Simulation summary

r²SCAN gives half-Heusler LuNiSb (at 8 GPa) (remark: without LO-TO splitting) a highest Γ-point phonon frequency of 216 cm-1.
PET-OMAD-S (machine-learned potential) gives CaAg2Ga [R-3m] (remark: without LO-TO splitting) a highest Γ-point phonon frequency of 211 cm-1.
HSE06 predicts that Sc3As2Se [Immm] (remark: without LO-TO splitting) has a highest Γ-point phonon frequency of 261 cm-1.
r²SCAN gives MgO (magnesia) [P3m1] (on the lattice of ZnO) (remark: without LO-TO splitting) a highest Γ-point phonon frequency of 689 cm-1. Experimentally, unstrained MgO (rocksalt, Fm-3m) has a highest zone-centre phonon of 396 cm⁻¹ (single crystal, 300 K, infrared spectroscopic ellipsometry).
r²SCAN gives Hf2PdSi2 [Immm] (remark: without LO-TO splitting) a highest Γ-point phonon frequency of 461 cm-1.
r²SCAN gives K2HfCl4Br2 [I4/m] (on the lattice of Rb2HfCl4Br2) (remark: without LO-TO splitting) a highest Γ-point phonon frequency of 309 cm-1.
PET-MAD-S 1.6 (machine-learned potential) gives BaN2 (barium pernitride) [C2/c] (remark: without LO-TO splitting) a highest Γ-point phonon frequency of 1595 cm-1.
r²SCAN gives Sr2CuS3 [Immm] (on the lattice of Ba2CuS3) (remark: without LO-TO splitting) a highest Γ-point phonon frequency of 261 cm-1.
r²SCAN predicts that Ga3AlPAs3 [R3m] (at 2 GPa) (remark: without LO-TO splitting) has a highest Γ-point phonon frequency of 395 cm-1.
PET-OMat-S (machine-learned potential) predicts that Pb2Fe2OS2F2 [I4/mmm] (remark: without LO-TO splitting) has a highest Γ-point phonon frequency of 519 cm-1.
PBEsol predicts that In3Al2N2P3 [R3m] (remark: without LO-TO splitting) has a highest Γ-point phonon frequency of 684 cm-1.
PET-OMat-S (machine-learned potential) gives Pb4S3Se [Pmmn] (remark: without LO-TO splitting) a highest Γ-point phonon frequency of 218 cm-1.
r²SCAN gives BaSr3O4 [Pm-3m] (-2% biaxial strain in the (001) plane) (remark: without LO-TO splitting) a highest Γ-point phonon frequency of 329 cm-1.
MACE-MPA-0 (machine-learned potential) predicts that CdMg3O4 [P-4m2] (remark: without LO-TO splitting) has a highest Γ-point phonon frequency of 579 cm-1.
PBEsol predicts that BaPdAgSnGe [Imm2] (remark: without LO-TO splitting) has a highest Γ-point phonon frequency of 191 cm-1.
PBEsol gives MgCdSc8Zr2 [I4/mmm] (remark: without LO-TO splitting) a highest Γ-point phonon frequency of 259 cm-1.